{"formula": "C", "sg": "R-3m, #166", "case": "ultrathin sheet, 1-layer slab", "xc": "LDA", "remark": "doubtful", "workfunction [eV]": 4.49, "lab value": "C (bilayer graphene, P63/mmc): work function 4.37 eV (few layers, film, 2 layers, 300 K, scanning Kelvin probe microscopy with gold-calibrated tip)"}
{"formula": "NbTaV2As4Br4", "case": "ultrathin sheet", "xc": "PBEsol", "remark": "doubtful", "workfunction [eV]": 4.00}
{"formula": "CrB (chromium boride)", "sg": "Cmcm, #63", "case": "(001) slab, 14.5-Å-thick slab", "xc": "r2SCAN", "remark": "doubtful", "workfunction [eV]": 4.90, "lab value": "CrB (Cmcm): work function 3.03 eV (298 K)"}
{"formula": "YSb (yttrium antimonide)", "case": "slab model of the (001) surface, around 12 Å in thickness", "xc": "PBE", "workfunction [eV]": 4.08}
{"formula": "TiMoSi4", "sg": "P2/c", "case": "(001) surface, 11.8 Å film", "xc": "LDA", "workfunction [eV]": 4.82}
{"formula": "Ru2PAs", "sg": "Pmn21", "case": "(100) surface, 4.8 Å film", "xc": "PBEsol", "workfunction [eV]": 4.72}
{"formula": "TaWMo2S8 (tantalum tungsten molybdenum sulfide)", "sg": "Cm, #8", "case": "ultrathin sheet, 1-layer slab", "xc": "LDA", "workfunction [eV]": 6.05}
{"formula": "RuIr intermetallic", "sg": "P4/mmm, #123", "case": "(110) slab, 7.6-Å-thick slab", "xc": "PBEsol", "workfunction [eV]": 5.35}
{"formula": "HfZrN2", "sg": "P-6m2", "case": "(11-20) surface, 7.9 Å film", "xc": "optB88-vdW", "workfunction [eV]": 4.01}
{"formula": "MoSiC2(11-20)", "sg": "P63mc, #186", "case": "7.8-Å-thick slab", "xc": "PBE", "workfunction [eV]": 4.62}
{"formula": "NiZnAl4 intermetallic", "sg": "I422, #97", "case": "(100) slab, 9.1-Å-thick slab", "xc": "r2SCAN", "workfunction [eV]": 4.21}
{"formula": "B2 AuZn", "sg": "Pm-3m", "case": "(110) surface, 13.5 Å film", "xc": "PBE", "workfunction [eV]": 4.86}
{"formula": "MoReS4 (molybdenum rhenium sulfide)", "sg": "Cm, #8", "case": "ultrathin sheet, 1-layer slab", "xc": "PBE", "workfunction [eV]": 4.50}
{"formula": "Si2CGe(11-20)", "sg": "P3m1, #156", "case": "3.5-Å-thick slab", "xc": "LDA", "workfunction [eV]": 4.61}
{"formula": "LaAc3 intermetallic", "case": "slab model of the (111) surface, around 9 Å in thickness", "xc": "r2SCAN+SOC", "workfunction [eV]": 3.04}
{"formula": "Re2SiGe(100)", "sg": "P21, #4", "case": "9.6-Å-thick slab", "xc": "r2SCAN", "workfunction [eV]": 4.53}
{"formula": "PtSeTe(11-20)", "sg": "P3m1, #156", "case": "7.8-Å-thick slab", "xc": "PBEsol", "workfunction [eV]": 5.06}
{"formula": "MnRh intermetallic", "case": "slab model of the (110) surface, ca. 8 Å thick, outermost manganese exchanged for titanium", "xc": "PBEsol", "workfunction [eV]": 4.62}
{"formula": "PtAl2", "sg": "I4/mcm", "case": "(100) surface, 9.1 Å film", "xc": "r2SCAN", "workfunction [eV]": 4.39}
{"formula": "PdNiSi2", "sg": "Pmn21", "case": "(010) surface, 5.4 Å film", "xc": "PBEsol", "workfunction [eV]": 4.96}
{"formula": "TiSi (titanium silicide)", "case": "slab model of the (100) surface, ca. 13 Å thick, outermost silicon exchanged for copper", "xc": "PBE", "workfunction [eV]": 3.04}
{"formula": "HfSi (hafnium silicide)", "case": "slab model of the (100) surface, around 14 Å in thickness", "xc": "r2SCAN", "workfunction [eV]": 2.66}
{"formula": "NbW2 intermetallic", "sg": "Fmmm, #69", "case": "(010) slab, 6.8-Å-thick slab", "xc": "PBE", "workfunction [eV]": 4.77}
{"formula": "FePdSi2 (iron palladium silicide)", "sg": "P21, #4", "case": "(100) slab, 13.9-Å-thick slab", "xc": "RPBE", "remark": "doubtful", "workfunction [eV]": 4.34}